DFT results

We ran GAM on Cl6 Ge1 Rb1 Sc1 [P312, No. 149] (-1.5% equibiaxial strain in (10-10)) and found that its volume is 32 Å³/atom. When MgCd$_{2}$Se$_{2}$Te [Cm, #8] is calculated with r²SCAN, the volume is 30 Å³/atom. We ran MACE-MPA-0 (machine-learned potential) on HfZrMn2Fe2P4 [C222] and found that its volume is 13 Å³/atom. We ran r²SCAN on ZnCdAl2As2O2 [P21] and found that its volume is 18 Å³/atom. We ran optPBE-vdW on AuCu [R-3m] and found that its volume is 16 Å³/atom. In the lab, AuCu (P4/mmm) shows a volume of 14.39 Å³/atom (diffraction). When yttrium oxide iodide (YOI) [Pmmn, #59] is calculated with rVV10, the volume is 27 Å³/atom. When Ca$_{4}$LaYN$_{4}$ [P2/m, #10] is calculated with GGA-PBEsol, the volume is 21 Å³/atom. We ran HSEsol on TaNbMoRh [P4mm, #99] and found that its volume is 16 Å³/atom. We ran r²SCAN on Au$_{3}$Cu$_{2}$Ag [C2/m, #12] and found that its volume is 16 Å³/atom. We ran vdW-DF-C09 on SrLaIr [P3m1] and found that its volume is 33 Å³/atom. When Cs2K2Mg4SbAs3 [I4mm] (-1.5% biaxial strain in the (001) plane) is calculated with optB88-vdW, the volume is 30 Å³/atom. When MgAlGaO$_{4}$ [Cmc2$_{1}$, #36] is calculated with GGA-PBEsol, the volume is 9 Å³/atom. We ran r²SCAN on AlB$_{4}$N$_{5}$ [R3m, #160] and found that its volume is 7 Å³/atom. We ran r²SCAN on Mg8Cu2AlZn [P422] and found that its volume is 19 Å³/atom. We ran GGA-PBEsol on SrHfV$_{2}$O$_{8}$ [C2/m, #12] (uniaxially strained by -1.5% along [001]) and found that its volume is 15 Å³/atom. When Hf$_{2}$Cr$_{3}$Mn [R$\bar{3}$m, #166] (uniaxially strained by +1.2% along [11$\bar{2}$0]) is calculated with r2SCAN+rVV10, the volume is 14 Å³/atom. We ran GGA-PBEsol on Nb$_{5}$Mo$_{3}$C$_{4}$ [Cm, #8] and found that its volume is 13 Å³/atom. When Ga$_{2}$AlP$_{2}$Sb [I$\bar{4}$m2, #119] (external pressure of 4.5 GPa) is calculated with SCAN, the volume is 22 Å³/atom. We ran MACE-MPA-0 (machine-learned potential) on BaTiP2O8 [P-3m1] and found that its volume is 15 Å³/atom. We ran PET-MAD-S 1.6 (machine-learned potential) on diniobium pentoxide (Nb$_{2}$O$_{5}$) [C2/m, #12] (uniaxially strained by +3% along [001]) and found that its volume is 18 Å³/atom. In the lab, unstrained Nb2O5 (C2/m) shows a volume of 14.64 Å³/atom (diffraction). When LaGa$_{2}$Cu$_{3}$O$_{6}$ [C2/m, #12] is calculated with vdW-DF-cx, the volume is 13 Å³/atom. When MoTaC$_{2}$ [P6$_{3}$/mmc, #194] is calculated with rev-vdW-DF2, the volume is 11 Å³/atom. We ran HSE on BaPt4Ga [F-43m] and found that its volume is 19 Å³/atom. We ran GGA-PBEsol on ZrNb$_{2}$Si$_{6}$ [C222, #21] and found that its volume is 15 Å³/atom. We ran MACE-MPA-0 (machine-learned potential) on MgYNO [P4/mmm] and found that its volume is 13 Å³/atom. When Sc$_{4}$AuIn$_{3}$ [P4/mmm, #123] is calculated with GGA-PBEsol, the volume is 21 Å³/atom. When Hf2Mo2C3N [Pmmm] is calculated with BEEF-vdW, the volume is 12 Å³/atom. When Pb$_{4}$O$_{2}$F$_{2}$IBr [Cmm2, #35] is calculated with r2SCAN+rVV10, the volume is 22 Å³/atom. We ran optB86b-vdW on MgAgSn [P6$_{3}$/mmc, #194] and found that its volume is 21 Å³/atom. When FeCoSn$_{4}$ [I422, #97] is calculated with r²SCAN (remark: doubtful), the volume is 19 Å³/atom. When SrYAl$_{4}$ [F$\bar{4}$3m, #216] is calculated with HSE, the volume is 22 Å³/atom. We ran GGA-PBEsol on AuSi2P3 [Imm2] and found that its volume is 19 Å³/atom.